Simulation summary

## monoclinic indium orthoniobate (P2/c)
PBE results
volume: 12.5 Å³ per atom
experiment: volume = 11.96 Å³/atom (diffraction)

## tetragonal ordered CsBr$_{0.5}$I$_{0.5}$ (P4/mmm)
PBEsol results
energy of formation: -1.79 eV per atom

## orthorhombic nickel monogermanide, +1.6% uniaxial strain along [100]
LDA (VWN) results
density of states within about 0.2 eV of the Fermi level: 0.303 states/eV per atom

## hexagonal CrW$_{2}$N$_{3}$ (P$\bar{6}$m2)
SevenNet-l3i5 (machine-learned potential) results
remark: not the ground state; without LO-TO splitting
top optical phonon: 497 cm⁻¹

## tetragonal NbZrCN (P4/mmm), +3.6% biaxial strain in the (001) plane, other dimensions held
r2SCAN results
density of states within about 0.2 eV of the Fermi level: 0.371 states/eV per atom
mean Fermi velocity: 7.822 10⁵ m/s

## orthorhombic sodium lanthanum titanate (Pmm2)
LDA results
remark: doubtful
hole mass (harmonic mean over directions): 1.204 m_e

## tetragonal TaTi$_{2}$C$_{2}$N (I4mm)
PET-OMat-S (machine-learned potential) results
bulk modulus: 270 GPa

## hafnium nickel stannide half-Heusler, -3% uniaxial strain along [111]
LDA results
calculated smallest direct gap: 0.909 eV

## tetragonal CuW (P4/nmm), on the lattice of TiCu
PBE results
mean distance to the nearest neighbour: 2.580 Å
mean distance from the W site to its 14 nearest neighbours: 2.854 Å

## monoclinic AlMgSe$_{2}$I (P2/m), +5.4% shear strain between [001] and [010]
GW (G0W0 from PBEsol) results
calculated smallest direct gap: 2.465 eV

## trigonal ordered GaSe$_{0.25}$S$_{0.75}$ (P3m1), +1.5% biaxial strain in the (0001) plane, other dimensions held
PBE results
mean electron mass: 0.17 electron masses

## nickelous bromide, freestanding sheet
rSCAN results
ionization potential: 6.48 eV

## orthorhombic ordered Mg$_{0.25}$Zn$_{0.75}$O (Amm2), +1.5% uniaxial strain along [001]
LDA results
volume: 12.2 Å³ per atom

## tetragonal SnTiPb$_{2}$O$_{6}$ (I4mm)
revPBE results
hole mass (harmonic mean over directions): 0.784 m_e

## monoclinic gallium sesquitelluride (Cc)
PBE results
volume: 33.6 Å³ per atom

## willemite-II trisilicon tetranitride, +2% uniaxial strain along [111]
r2SCAN results
energy relative to the unstrained cell: 6.266 meV/atom
uniaxial stress, positive in tension: 10.43 GPa